DFT results

Cd2Zn3S3Se2 [R3m, #160] / AM05+U / computed VBM–CBM gap: 1.44 eV
M'-YTaO4, initial space group P2/c / HSE06@PBE / computed VBM–CBM gap: 5.93 eV [lab value: optical gap = 5.1 eV (at an unstated temperature, from absorption and luminescence, on a powder)]
ordered Sn0.5Si0.5C [P3m1, #156], under biaxial strain of +2.4% in the (0001) plane, other dimensions fixed / RPBE / computed VBM–CBM gap: 1.23 eV
SrRuO3 [Imma, #74], under biaxial strain of +1.5% in the (001) plane, other dimensions fixed / PBE / computed VBM–CBM gap: 0.00 eV [lab value: unstrained SrRuO3 (Pnma): band gap = 0 eV (a metal, no gap)]
MgGeN2 [P3m1] / LDA / computed VBM–CBM gap: 0.38 eV [lab value: MgGeN2 (Pna21): band gap = 4.28 eV (film, optical transmittance)]
Cr2OSe [R-3m], on the lattice of Mn2OSe / PBE / computed VBM–CBM gap: 0.00 eV
Mg2STe [P3m1] / LDA / computed VBM–CBM gap: 1.36 eV
InBNAs [P3m1, #156], pressurized to 2 GPa / LDA / computed VBM–CBM gap: 0.00 eV
ordered Hf0.5Zr0.5S2, 2D sheet / PBE / computed VBM–CBM gap: 1.25 eV
Mg6SiSnGe [Imm2, #44] / HSEsol (remark: doubtful: the step to a band edge, which was taken from another method's bands, may not hold here) / computed VBM–CBM gap: 0.49 eV
Mo4AlC3 [P6_3/mmc, #194], under uniaxial strain of +3% in the [11-20] direction / LDA / computed VBM–CBM gap: 0.00 eV
SrPtSb [P-6m2, #187], +0.75% biaxial strain parallel to (0001) / WC / computed VBM–CBM gap: 0.00 eV
Ga2AlSb3 [Imm2, #44], pressurized to 3 GPa / GLLB-SC / computed VBM–CBM gap: 1.11 eV
CuSb4 [Ccce, #68] / PBEsol / computed VBM–CBM gap: 0.00 eV
Pd3PtGe2Si2 [Pm], on the lattice of Pd3NiGe2Si2 / PBE / computed VBM–CBM gap: 0.00 eV
Bi4AsTe4I [C2/m], +1% biaxial strain in the (100) plane / LDA (VWN) / computed VBM–CBM gap: 0.00 eV
WTe2 [R3m, #160] / GW (G0W0@PBE) / computed VBM–CBM gap: 1.12 eV [lab value: WTe2 (Pmn21): band gap = 0.07 eV (nanostructure, 1 layer, micro-focus laser ARPES at 30-40 K)]
YLuAl2O6 [P-3m1, #164], -3.6% biaxial strain parallel to (0001) / optB88-vdW / computed VBM–CBM gap: 4.03 eV
Al6N5P [Cm, #8], using the Ga6N5P cell parameters / HSE06 / computed VBM–CBM gap: 1.26 eV
RuPb2TaO6 [Fm-3m, #225], under biaxial strain of -3% in the (111) plane, other dimensions fixed / PBE / computed VBM–CBM gap: 0.00 eV
rutile TiO2, under uniaxial strain of -1.5% in the [001] direction / revPBE / computed VBM–CBM gap: 1.94 eV [lab value: unstrained TiO2 (rutile, P42/mnm): band gap = 3.0 eV]
ScTeCl, 2D sheet, biaxial strain ε∥ = +2% / PBEsol / computed VBM–CBM gap: 1.03 eV
Na4HgP2 [R-3m] / WC / computed VBM–CBM gap: 0.95 eV
Ti2CuAl [P3m1, #156] / r2SCAN / computed VBM–CBM gap: 0.00 eV